| formula | space group | method | volume [Å³/atom] | experimental value |
|---|---|---|---|---|
| CuPt6Ir | I4/mmm, tetragonal | r2SCAN meta-GGA | 15 | - |
| LaY3Rh4 | R-3m | r2SCAN meta-GGA | 21 | - |
| Ga4Ir5Co | P4/mmm, tetragonal | r2SCAN meta-GGA | 14 | - |
| La2RhAu3Zn4 | P-4m2 | r2SCAN meta-GGA | 20 | - |
| HgCsCl3 | P3_2, trigonal | r²SCAN+rVV10 | 31 | HgCsCl3 (P21/c): volume = 31.11 Å³/atom (diffraction) |
| Sr2H3Cl | P-3m1, trigonal | r2SCAN meta-GGA | 17 | - |
| GaAg2YS4 | P1, triclinic | r2SCAN meta-GGA | 22 | - |
| TiNi2Zn | P4/mmm | r2SCAN meta-GGA | 12 | - |
| PtY2Ge3 | Fmmm, orthorhombic | r2SCAN meta-GGA | 21 | - |
| CrHo3B7 | Cmcm, orthorhombic | r2SCAN meta-GGA | 11 | volume = 11.37 Å³/atom (diffraction) |
| Rh2Co3 | Immm, orthorhombic | r2SCAN meta-GGA | 12 | - |
| Al2ZnZr | P4/mmm, tetragonal | r2SCAN meta-GGA | 17 | - |
| Ir2Mg2Ba | I4/mmm, tetragonal | r2SCAN meta-GGA | 22 | - |
| ScZr2InN | P4/mmm | r2SCAN meta-GGA | 18 | - |
| Ca2BiRhO6 | P21/c | r2SCAN meta-GGA | 12 | - |
| AgPtLa3 | P-1, triclinic | r2SCAN meta-GGA | 29 | - |
| La3NaSiS7 | P6_3, hexagonal | r2SCAN meta-GGA | 23 | - |
| CoBa2O4 | Cmcm, orthorhombic | r²SCAN+U | 19 | CoBa2O4 (P21/c): volume = 16.64 Å³/atom (293 K, diffraction) |
| Al9NiMg | P6_3/mmc, hexagonal | r2SCAN meta-GGA | 17 | - |
| Al2In2Sr3 | C2/m, monoclinic | r2SCAN meta-GGA | 32 | - |
| CsKGa2Br8 | R-3 | r²SCAN+rVV10 | 35 | - |
| SnVTa2 | Ama2, orthorhombic | r2SCAN meta-GGA | 18 | - |
| PtO2 | R-3m | r²SCAN+rVV10 | 12 | - |
| ordered Hf2In0.5Ga0.5P | P-6m2, hexagonal | r2SCAN meta-GGA | 20 | - |